DFT results

CoPt2PdSi4 (Pm), -1% biaxial strain in the (100) plane | PBE | longest distance from Pt to its first shell of neighbours: 2.907 Å | strain normal to the (100) plane: 0.926 %
rock-salt BaO (Fm-3m), at 1 GPa | LDA | volume: 20.1 Å³/atom
Ge2 N4 Sn1 (R3m) | PET-OMat-S (machine-learned potential) | bulk modulus: 185 GPa
In3 Rb1 Se2 (P6/mmm) | PET-OMAD-S (machine-learned potential) (remark: without LO-TO splitting) | highest zone-center phonon frequency: 137 cm-1
B1 Li1 Zn3 (P6/mmm), at 9 GPa | PBE | lattice constant a: 5.064 Å | lattice constant c: 5.627 Å | density: 5.686 g/cm³ | mean distance to the nearest neighbour: 2.281 Å | shortest distance from Li to its first shell of neighbours: 2.813 Å | longest distance from Li to its first shell of neighbours: 2.981 Å
Ca1 O6 Sr1 Ti2 (Imm2) | rigid-ion Morse (force field) | volume: 11.7 Å³/atom
Ba1 O6 Sr1 Zr2 (P4/mmm) | r2SCAN | volume: 14.6 Å³/atom
Be1 F4 Ge1 (Pnma) | rev-vdW-DF2 | density: 3.229 g/cm³ | mean distance to the nearest neighbour: 1.619 Å | lattice constant a: 9.277 Å | lattice constant b: 5.207 Å | lattice constant c: 6.713 Å | mean distance from the Ge site to its 4 nearest neighbours: 2.058 Å
PbTi2NbO6 (P4/mmm) | r2SCAN | volume: 11.7 Å³/atom
Ge3Si5 (Pmm2), +3% biaxial strain in the (001) plane | GFN1-xTB (tight binding) (remark: without LO-TO splitting) | highest zone-center phonon frequency: 413 cm-1
SnCuO2 (Pm) | MACE-MPA-0 (machine-learned potential) (remark: doubtful: it includes the strain energy of another functional's geometry) | formation energy: -0.91 eV/atom
Ge1 Hf1 O4 (Cmmm) | GW (G0W0 from PBE) | computed band gap: 3.13 eV
Hf1 O2 (Pa-3) | r2SCAN | shear modulus (Hill average): 112.6 GPa | Young's modulus (Hill average): 294.6 GPa | elastic constant C11: 423.6 GPa | elastic constant C12: 172.3 GPa | elastic constant C44: 104.7 GPa; vs observed: Hf1 O2 (P21/c): shear modulus = 109.2 GPa (powder, sonic resonance at room temperature); Hf1 O2 (monoclinic, P21/c): Young's modulus = 240 GPa (298 K)
Si1 Ta1 (Cmmm) | PBE (remark: without LO-TO splitting) | highest zone-center phonon frequency: 389 cm-1
B1 C1 Li1 (P63/mmc) | PBE | lowest optical phonon at the zone centre (negative if imaginary): 170.9 cm⁻¹ | mean electronic relative permittivity: 11.70 | long-wavelength refractive index (mean over directions): 3.421
Cr3 Mo2 N6 W1 (Cm), -2% uniaxial strain along [010] | PBEsol | lattice constant a: 11.85 Å | lattice constant b: 2.708 Å | lattice constant c: 7.270 Å | density: 9.627 g/cm³ | mean distance to the nearest neighbour: 2.036 Å | shortest distance from Mo to its first shell of neighbours: 2.040 Å
Ge7 Si5 (P3m1) | r2SCAN (remark: doubtful: it includes the strain energy of another functional's geometry) | formation energy: 0.02 eV/atom
Mg1 Se2 Zn1 (P63mc), +2.4% biaxial strain in the (0001) plane | PBE0@PBE | computed band gap: 3.24 eV
Al1 Ga1 N2 (P3m1) | LDA | computed smallest direct gap: 3.019 eV
Mg1 O2 Zn1 (P4/mmm) | rigid-ion Morse (force field) | volume: 10.6 Å³/atom
Cu9 Mn3 P7 Pr2 (Pm) | PBE | lattice constant a: 9.575 Å | lattice constant b: 3.859 Å | lattice constant c: 9.583 Å | β of the conventional cell: 119.9 °
GaAl2Sb3 (I-4m2), +1% uniaxial strain along [001], other dimensions held | PBE (remark: without LO-TO splitting) | highest zone-center phonon frequency: 324 cm-1
Cs2 Pb1 Se3 (Cmcm) | PBEsol | density: 5.105 g/cm³ | mean distance to the nearest neighbour: 2.982 Å | lattice constant a: 13.46 Å | lattice constant b: 9.625 Å | lattice constant c: 7.132 Å | mean distance from the Se site to its first shell of neighbours: 2.736 Å
Ga1 S6 Ti2 Tl1 (Pmm2), -1.5% uniaxial strain along [100] | PBEsol | longest distance from Ti to its first shell of neighbours: 2.579 Å | mean transverse strain: 1.574 %